Computed values

Calculations on orthorhombic CuAg5Au6 in Immm with r2SCAN+rVV10 yield a volume per atom of 17 Å^3/atom.
With hybrid DFT (HSE06), we obtain for Pt10CdSbSi2 in I4/mmm a volume per atom of 16 Å^3/atom.
Calculations on Zn2Al7 in P-31m with r2SCAN+D3(BJ) yield a volume per atom of 15 Å^3/atom.
With DFT (PBEsol), we obtain for orthorhombic Zr3S in Cmcm a volume per atom of 19 Å^3/atom.
With PET-OMat-S (machine-learned potential), we obtain for monoclinic MnTi3O8 in Cm a volume per atom of 12 Å^3/atom.
Calculations on monoclinic Hg3MgCa2O6 in C2/m with revPBE0 yield a volume per atom of 16 Å^3/atom.
Calculations on monoclinic AlScY2N4 in C2/m with PET-MAD-S 1.6+D3(BJ) (machine-learned potential) yield a volume per atom of 12 Å^3/atom.
With hybrid DFT (HSE06), we obtain for hexagonal LuTeH in P-6m2 a volume per atom of 18 Å^3/atom.
Calculations on tetragonal AuMgCa2 in P4/mmm with r2SCAN+SOC yield a volume per atom of 27 Å^3/atom.
With DFT (PBEsol), we obtain for Mo8AlCdGe2C4 in Imm2 a volume per atom of 13 Å^3/atom.
With r2SCAN+SOC, we obtain for BaSrZn6In in P3m1 a volume per atom of 22 Å^3/atom.
With DFT (PBEsol), we obtain for cotunnite-type EuCl2 a volume per atom of 24 Å^3/atom.
Experiment gives NbC (Fm-3m) a volume of 11.16 Å³/atom (diffraction). With MS-B86bl, we obtain for B1 NbC a volume per atom of 11 Å^3/atom.
With r2SCAN+D3(BJ), we obtain for orthorhombic ZrCuNaTe3 in Pnma a volume per atom of 27 Å^3/atom.
Experiment gives TaAgS3 (Cmcm) a volume of 18.39 Å³/atom (diffraction). Calculations on orthorhombic TaAgS3 in Cmcm with DFT (PBEsol) yield a volume per atom of 18 Å^3/atom.
With PET-OMat-S (machine-learned potential), we obtain for Sr2SeH2 in C2/m a volume per atom of 21 Å^3/atom.